Computed values

With r2SCAN+rVV10, we obtain for SnPtS4 in P2/m ((100)-plane biaxial strain: +1%) a calculated band gap of 0.7 eV.

With DFT (r2SCAN), we obtain for BiSbS3 in Immm an energy of formation of 0.0 eV per atom.

Calculations on FeB-type TiSi in Pnma with DFT (PBEsol) yield a density of states within about 0.2 eV of the Fermi level of 0.284 states/eV per atom.

With TPSS, we obtain for Ga2NP in P-3m1 a calculated band gap of 0.0 eV.

Calculations on wolfram in Im-3m with DFT (PBE) yield a volume of 16 Å³ per atom. Measurements on it find a volume of 15.85 Å³/atom (298 K, diffraction).

Calculations on Hg3SSeTe in P3m1 (+1.6% biaxial strain in the (0001) plane, other dimensions held) with Stillinger-Weber (force field) yield an energy relative to the unstrained cell of 5.154 meV/atom and a mean in-plane stress, positive in tension of 1.754 GPa.

With DFT (PBE), we obtain for Al4C2Ge in R3m (under 6 GPa pressure) a density of states within about 0.2 eV of the Fermi level of 0.272 states/eV per atom.

Calculations on WC-type zirconium monosulfide with DFT (PBEsol) yield a bulk modulus of 154 GPa.

With PET-OMat-S+D3(BJ) (machine-learned potential), we obtain for zirconium pentatelluride in Cmcm (uniaxial strain ∥ [100]: +2%) a volume of 32 Å³ per atom.

Calculations on CoNiGeSi in P21 (-2.4% uniaxial strain along [100]) with DFT (PBE) yield a lattice constant a of 4.452 Å, a lattice constant b of 4.615 Å, a lattice constant c of 4.630 Å, a density of 7.623 g/cm³, a mean distance to the nearest neighbour of 2.334 Å and a shortest distance from Co to its first shell of neighbours of 2.306 Å.

Calculations on CdSn2Zn3O6 in Pmm2 with MACE-MPA-0+D3(BJ) (machine-learned potential) yield a volume of 16 Å³ per atom.

With DFT (PBEsol), we obtain for CuAlSSe in Cc a hole mass (harmonic mean over directions) of 0.447 m_e.

Calculations on TiNbCo4 in F-43m with DFT (PBEsol) (remark: doubtful) yield a net moment of 0.1 μB per atom.

With SevenNet-0 (machine-learned potential), we obtain for W3Sb7 in Im-3m a bulk modulus of 121 GPa.

Calculations on Y2InBN4 in Cm with HSE06@PBE yield a calculated smallest direct gap of 1.137 eV.

With DFT (PBE), we obtain for CaCu5-type LaCo5 ((0001)-plane biaxial strain: +1%) a density of states within about 0.2 eV of the Fermi level of 1.706 states/eV per atom, a spin polarisation near the Fermi level of -81.22 %, a largest spin moment on one atom of 1.523 μB, an energy relative to the unstrained cell of 1.393 meV/atom and a mean in-plane stress, positive in tension of 1.383 GPa. In the lab, unstrained LaCo5 (P6/mmm) shows an ordered moment of 1.76 μB (for Co, 293 K, time-of-flight neutron powder diffraction).